DFT results

formula & space group & case & theory & average volume per atom [Å^3/atom] & lab value \\
\hline
Sr$_{3}$CaAu$_{4}$P$_{4}$ & #12 & - & PET-OMat-S (machine-learned potential) & 23 & - \\
chromium diboride (CrB$_{2}$) & #166 & - & PBEsol & 8 & CrB2 (P6/mmm): volume 7.82 Å³/atom (diffraction) \\
aluminum tantalate (AlTaO$_{4}$) & #216 & - & SCAN & 23 & AlTaO4 (C2/m): volume 11.73 Å³/atom (diffraction) \\
TiTa$_{2}$W$_{3}$N$_{6}$ & #156 & - & HSE06 & 10 & - \\
PbSi$_{5}$C$_{4}$Ge$_{2}$ & #156 & - & MS1 & 15 & - \\
L12 Fe$_{3}$Ga & - & - & vdW-DF2 & 13 & volume 12.67 Å³/atom (diffraction) \\
Sc$_{3}$AlO & #221 & - & LAK & 17 & - \\
TaRu$_{3}$ & #194 & - & SevenNet-0 (machine-learned potential) & 15 & - \\
LiCaCoH$_{6}$ & #216 & - & LDA & 8 & - \\
KInC2O6 & R-3 & -0.8% biaxial strain in the (0001) plane & LDA & 12 & - \\
YSnAs2 & P4/mmm & - & r2SCAN & 25 & - \\
ZnSc$_{2}$SnN$_{4}$ & #82 & - & LDA & 13 & - \\